Simulation summary

At the r2SCAN+rVV10 level, NaMgAs (001) [P4/nmm, no. 129] shows an ionisation energy by the slab's functional of 3.10 eV and an electron affinity by the slab's functional of 1.39 eV.

At the r2SCAN+rVV10 level, GaAlAsP (10-10) [P3m1, no. 156] shows an ionisation energy by the slab's functional of 5.44 eV and an electron affinity by the slab's functional of 3.91 eV.

At the r2SCAN+rVV10 level, NaLi2Sb (111) [Fm-3m, no. 225] shows an ionisation energy by the slab's functional of 2.54 eV and an electron affinity by the slab's functional of 1.36 eV.

At the r2SCAN+rVV10 level, zinc-blende GaP (210) shows an ionisation energy by the slab's functional of 5.60 eV and an electron affinity by the slab's functional of 3.82 eV. In experiments on GaP (F-43m), the ionisation energy is 5.83 eV (photothreshold). In experiments on GaP (zincblende, F-43m), the electron affinity is 3.65 eV (300 K).

According to r2SCAN+rVV10, sphalerite ZnTe (110) has an ionisation energy by the slab's functional of 5.37 eV and an electron affinity by the slab's functional of 3.55 eV. As measured, the (110) surface of ZnTe (F-43m) has an ionisation energy of 5.76 eV ((110) face). As measured, ZnTe (zincblende, F-43m) has an electron affinity of 3.53 eV (300 K).

At the DFT (r2SCAN) level, CaYAlO4 (100) [I4mm, no. 107] (against: InP) shows an ionisation energy by the slab's functional of 5.04 eV and an electron affinity by the slab's functional of 0.95 eV.

According to r2SCAN+rVV10, Th2COSe (11-20) [P3m1, no. 156] has an ionisation energy by the slab's functional of 3.49 eV and an electron affinity by the slab's functional of 2.14 eV.

According to DFT (r2SCAN), ScGeO2N (10-10) [P6_3/mmc, no. 194] has an ionisation energy by the slab's functional of 5.82 eV and an electron affinity by the slab's functional of 3.63 eV.

According to r2SCAN+rVV10, PbAs2O6 (0001) [P-31m, no. 162] has an ionisation energy by the slab's functional of 5.30 eV and an electron affinity by the slab's functional of 2.31 eV.

At the r2SCAN+rVV10 level, the (0001) surface of ilmenite-type MgSnO3 [R-3] shows an ionisation energy by the slab's functional of 6.21 eV and an electron affinity by the slab's functional of 2.68 eV.

According to r2SCAN+rVV10, Li2PbF6 (0001) [P-31m, no. 162] has an ionisation energy by the slab's functional of 10.24 eV and an electron affinity by the slab's functional of 6.28 eV.

According to r2SCAN+rVV10, the (001) surface of HgCd2Cl6 [P-1] (against: Si) has an ionisation energy by the slab's functional of 7.99 eV and an electron affinity by the slab's functional of 4.78 eV.

At the r2SCAN+rVV10 level, TlAlTe2 (110) [I4/mcm, no. 140] shows an ionisation energy by the slab's functional of 4.57 eV and an electron affinity by the slab's functional of 3.70 eV.

At the r2SCAN+rVV10 level, ThTeF2 (011) [Pmmn, no. 59] shows an ionisation energy by the slab's functional of 5.05 eV and an electron affinity by the slab's functional of 3.39 eV.

At the DFT (r2SCAN) level, ScGaN2 (110) [Pmc2_1, no. 26] shows an ionisation energy by the slab's functional of 4.79 eV and an electron affinity by the slab's functional of 1.89 eV.

According to r2SCAN+rVV10, the (11-20) surface of YBiO2S [P3m1] (against: water) has an ionisation energy by the slab's functional of 4.63 eV and an electron affinity by the slab's functional of 1.87 eV.

At the DFT (r2SCAN) level, Sc2S3 (0001) [R-3c, no. 167] shows an ionisation energy by the slab's functional of 7.63 eV and an electron affinity by the slab's functional of 5.72 eV.

According to r2SCAN+rVV10, Ra2ZnAs2 (100) [Ibam, no. 72] has an ionisation energy by the slab's functional of 2.61 eV and an electron affinity by the slab's functional of 1.65 eV.

According to r2SCAN+rVV10, double perovskite Cs2NaBiCl6 (110) (against: GaAs) has an ionisation energy by the slab's functional of 7.01 eV and an electron affinity by the slab's functional of 2.84 eV.

At the r2SCAN+rVV10 level, Tl2SnCl4F2 (011) [C2/m, no. 12] (against: GaAs) shows an ionisation energy by the slab's functional of 7.17 eV and an electron affinity by the slab's functional of 3.86 eV.

At the r2SCAN+rVV10 level, ThZnPN (0001) [R-3m, no. 166] (atoms: as cut) shows an ionisation energy by the slab's functional of 4.16 eV and an electron affinity by the slab's functional of 2.83 eV.

At the r2SCAN+rVV10 level, CuAlI4 (100) [I-4, no. 82] shows an ionisation energy by the slab's functional of 5.91 eV and an electron affinity by the slab's functional of 2.91 eV.